{"compound": "rock-salt ZnTe", "method": "PET-OMat-S (machine-learned potential)", "atomic volume [A^3/atom]": 24.2, "lab value": "ZnTe (F-43m): volume = 28.22 Å³/atom (diffraction)"}
{"compound": "ordered Ge1.5Si1.5N4", "space_group": "C2", "method": "MACE-MPA-0 (machine-learned potential)", "atomic volume [A^3/atom]": 10.7}
{"compound": "AlNbO4", "space_group": "I41/a", "method": "PBE", "atomic volume [A^3/atom]": 9.9}
{"compound": "MgZnAl4S8", "space_group": "F-43m", "method": "MACE-MPA-0 (machine-learned potential)", "atomic volume [A^3/atom]": 18.7}
{"compound": "AlSb", "space_group": "F-43m", "system": "-2% uniaxial strain along [111]", "method": "PET-MAD-S 1.6 (machine-learned potential)", "atomic volume [A^3/atom]": 29.2, "lab value": "unstrained AlSb (F-43m): volume = 28.86 Å³/atom (diffraction)"}
{"compound": "In5NP2As2", "space_group": "R3m", "method": "GFN1-xTB (tight binding)", "atomic volume [A^3/atom]": 25.0}
{"compound": "wurtzite InSb", "method": "PET-OMAD-S (machine-learned potential)", "atomic volume [A^3/atom]": 34.6, "lab value": "InSb (F-43m): volume = 34.12 Å³/atom (diffraction)"}
{"compound": "LaMnGa2", "space_group": "P4/mmm", "system": "-1.2% biaxial strain in the (001) plane", "method": "MACE-MPA-0 (machine-learned potential)", "atomic volume [A^3/atom]": 19.9}
{"compound": "TiSi", "space_group": "Cmmm", "system": "-1.5% biaxial strain in the (001) plane", "method": "PBEsol", "atomic volume [A^3/atom]": 13.9}
{"compound": "fcc Ag", "method": "r2SCAN", "atomic volume [A^3/atom]": 17.3, "lab value": "volume = 17.06 Å³/atom (diffraction)"}
{"compound": "Pb7S4Se3", "space_group": "R-3m", "system": "-1% uniaxial strain along [11-20]", "method": "SevenNet-0 (machine-learned potential)", "atomic volume [A^3/atom]": 28.3}
{"compound": "Mg3Sb2", "space_group": "P-3m1", "system": "-0.8% uniaxial strain along [0001]", "method": "PBEsol", "atomic volume [A^3/atom]": 25.7, "lab value": "unstrained Mg3Sb2 (P-3m1): volume = 26.18 Å³/atom (diffraction)"}
{"compound": "In2AlGaO6", "space_group": "R3", "system": "+2.4% biaxial strain in the (0001) plane", "method": "PBEsol", "atomic volume [A^3/atom]": 11.2}
{"compound": "CsNaF2", "space_group": "R-3m", "method": "SevenNet-0+D3(BJ) (machine-learned potential)", "atomic volume [A^3/atom]": 19.3}
{"compound": "SnGeS2", "space_group": "R-3m", "method": "PBE", "atomic volume [A^3/atom]": 22.4}
{"compound": "Sc2InN3", "space_group": "C2/m", "system": "-0.8% biaxial strain in the (001) plane", "method": "LDA", "atomic volume [A^3/atom]": 11.2}
{"compound": "GeSi2C2Sn", "space_group": "P3m1", "method": "LDA", "atomic volume [A^3/atom]": 15.0}
{"compound": "RhPt", "space_group": "R-3m", "method": "LDA", "atomic volume [A^3/atom]": 14.1}
{"compound": "Hf2Ta3C5", "space_group": "R-3m", "system": "+2% biaxial strain in the (0001) plane", "method": "SevenNet-l3i5 (machine-learned potential)", "atomic volume [A^3/atom]": 12.0}
{"compound": "rock-salt VC", "space_group": "Fm-3m", "method": "PBE", "atomic volume [A^3/atom]": 9.0, "lab value": "volume = 9.14 Å³/atom (diffraction)"}
{"compound": "InGaSbAs", "space_group": "R3m", "method": "vdW-DF-C09", "atomic volume [A^3/atom]": 29.3}
{"compound": "Sc3Co2Si3", "space_group": "Cmcm", "method": "PET-OMAD-S (machine-learned potential)", "atomic volume [A^3/atom]": 15.1}
{"compound": "Li4Zn4AsP3", "space_group": "P-43m", "method": "SevenNet-0 (machine-learned potential)", "atomic volume [A^3/atom]": 16.3}
{"compound": "CuGaS2", "space_group": "P4/mmm", "system": "+1% uniaxial strain along [001]", "method": "PBEsol", "atomic volume [A^3/atom]": 15.4, "lab value": "unstrained CuGaS2 (I-42d): volume = 18.72 Å³/atom (diffraction)"}
{"compound": "HfNbTi2O8", "space_group": "Pmmm", "system": "+1% biaxial strain in the (001) plane", "method": "SevenNet-0 (machine-learned potential)", "atomic volume [A^3/atom]": 11.8}
{"compound": "SbAlPAs", "space_group": "P3m1", "method": "PBEsol", "atomic volume [A^3/atom]": 26.8}
{"compound": "Rb2PbO3", "space_group": "Cmcm", "method": "MACE-MPA-0 (machine-learned potential)", "atomic volume [A^3/atom]": 21.3, "lab value": "Rb2PbO3 (Cmc21): volume = 20.34 Å³/atom (diffraction)"}
{"compound": "Mo3ReS6Se2", "space_group": "P3m1", "method": "PBE+D3(BJ)", "atomic volume [A^3/atom]": 17.8}
{"compound": "SnWS3Se", "space_group": "P3m1", "system": "-1% biaxial strain in the (0001) plane", "method": "PBE+D3(BJ)", "atomic volume [A^3/atom]": 19.8}
{"compound": "Sc2AlGaO6", "space_group": "Cm", "system": "at 8 GPa", "method": "PBEsol", "atomic volume [A^3/atom]": 10.4}
{"compound": "WMoS2Se2", "space_group": "P-6m2", "system": "-1% biaxial strain in the (0001) plane", "method": "PBE+D3(BJ)", "atomic volume [A^3/atom]": 18.2}
{"compound": "Cd4HgSe5", "space_group": "I-4m2", "method": "LDA", "atomic volume [A^3/atom]": 28.0}